First-principles data

1. mercury indium sulfide thiospinel: DFT-HSE06 computed direct band gap 1.70 eV [measured: smallest direct gap = 1.75 eV (optical reflection)]
2. Al<sub>4</sub>GeS<sub>4</sub> (Pa-3): DFT-HSE06 computed direct band gap 3.63 eV, computed E<sub>g</sub>^SOC 3.51 eV
3. rock-salt magnesium sulfide (Fm-3m): r²SCAN+rVV10 computed direct band gap 4.68 eV
4. Cd<sub>3</sub>Se<sub>2</sub>S (Cmc2<sub>1</sub>): DFT-HSE06 computed direct band gap 1.79 eV, computed E<sub>g</sub>^SOC 1.69 eV
5. beta-Sr2SiO4 (P21/c): DFT-HSE06 computed direct band gap 6.47 eV
6. In<sub>7</sub>IrSe<sub>20</sub> (P1): DFT-HSE06 computed direct band gap 1.71 eV
7. CsIn<sub>5</sub>S<sub>8</sub> (C2/m): DFT-HSE06 computed direct band gap 2.39 eV, computed E<sub>g</sub>^SOC 2.32 eV
8. HgCd<sub>2</sub>Se<sub>2</sub>S (Cmc2<sub>1</sub>): DFT-HSE06 computed direct band gap 1.15 eV, calculated density 6.09 g/cm3, energy above the lowest-energy combination of other phases 20 meV per atom